According to HSE06, Mg3CuZn2 (P4/mmm) (remark: doubtful: it includes the strain energy of another functional's geometry) has an energy of formation of -0.06 eV per atom.

At the r2SCAN level, GeSi3C4 (P-4m2) shows an energy of formation of -0.18 eV per atom.

According to HSE06, WRuCo₂ (P4/mmm) has an energy of formation of 0.34 eV per atom.

At the PBEsol level, Zr₄Cr (R3̄m) shows an energy of formation of 0.13 eV per atom.

According to r2SCAN+SOC, CaScSb (P4/nmm) has an energy of formation of -0.96 eV per atom.

At the optB88-vdW level, In₄P₂AsSb (P3m1) shows an energy of formation of -0.14 eV per atom.

At the PBEsol level, Sc₂CS (R3m) shows an energy of formation of -1.33 eV per atom.

According to r2SCAN-L, HfPdCuIn (F-43m) has an energy of formation of -0.42 eV per atom.

At the r2SCAN level, rock-salt ScP (Fm-3m) shows an energy of formation of -1.71 eV per atom. Experiment gives it a formation enthalpy of -343 kJ/mol (298 K, Knudsen effusion at 1767-2209 K).

At the LDA level, HfSn2O6 (P-31m) shows an energy of formation of -2.63 eV per atom.

According to HSE06, AgZnGaAl2 (I4mm) (remark: doubtful: it includes the strain energy of another functional's geometry) has an energy of formation of 0.11 eV per atom.

At the r2SCAN level, GaInSSe (R3m) (remark: doubtful: it includes the strain energy of another functional's geometry) shows an energy of formation of -0.48 eV per atom.

According to MACE-MPA-0 (machine-learned potential), BeCdSn₂Sb₃As (Cm) has an energy of formation of -0.04 eV per atom.

According to LDA, La3YSc2Se3S3 (Cm) (remark: doubtful: it includes the strain energy of another functional's geometry) has an energy of formation of -2.06 eV per atom.

At the SevenNet-0+D3(BJ) (machine-learned potential) level, Cd2HgBe2Te5 (R3m) shows an energy of formation of -0.23 eV per atom.

According to r2SCAN+rVV10, Nb₂RhNiCu₂Al₂ (P4̄m2) has an energy of formation of -0.38 eV per atom.

According to r2SCAN+rVV10, CaZr2Ir2 (I4/mmm) has an energy of formation of -0.73 eV per atom.

According to r2SCAN, CsRb₂AsF₆ (R3) has an energy of formation of -2.67 eV per atom.

According to PET-OMAD-S (machine-learned potential), Ta₃Mo₂Rh (P4/mmm) has an energy of formation of -0.30 eV per atom.

According to SCAN, La₃MnSb (P4mm) has an energy of formation of -0.44 eV per atom.

According to vdW-DF, KNaAu₂Te₂ (Amm2) has an energy of formation of -0.59 eV per atom.

At the PET-OMat-S+D3(BJ) (machine-learned potential) level, Cu₂ZnTiS₂Se₂ (Fmm2) shows an energy of formation of -0.65 eV per atom.

At the HSE06+D3(BJ) level, Hf₂SnS₆ (C2/m) shows an energy of formation of -1.43 eV per atom.

According to LDA, KInGe₂O₆ (C2/c) has an energy of formation of -2.06 eV per atom.

According to r2SCAN+rVV10, Sc₆Al₂CN (Fm3̄m) has an energy of formation of -1.00 eV per atom.

At the HSE06 level, ScTaAl₄ (F4̄3m) shows an energy of formation of -0.41 eV per atom.

According to HSE06, RuPtAl₂ (P4/mmm) has an energy of formation of -1.16 eV per atom.

According to HSE06, Hg₂GeTe₄ (I4̄2m) has an energy of formation of -0.19 eV per atom.

According to HSE06, Sc₃GaAlN₅ (I4mm) has an energy of formation of -1.43 eV per atom.

At the r2SCAN level, LaAuSb (P3m1) shows an energy of formation of -1.06 eV per atom.

According to PBEsol, Mg₂Cd₅Se₇ (R3m) has an energy of formation of -0.75 eV per atom.

According to r2SCAN, Ga₄AlP₂Bi₃ (Cm) has an energy of formation of -0.17 eV per atom.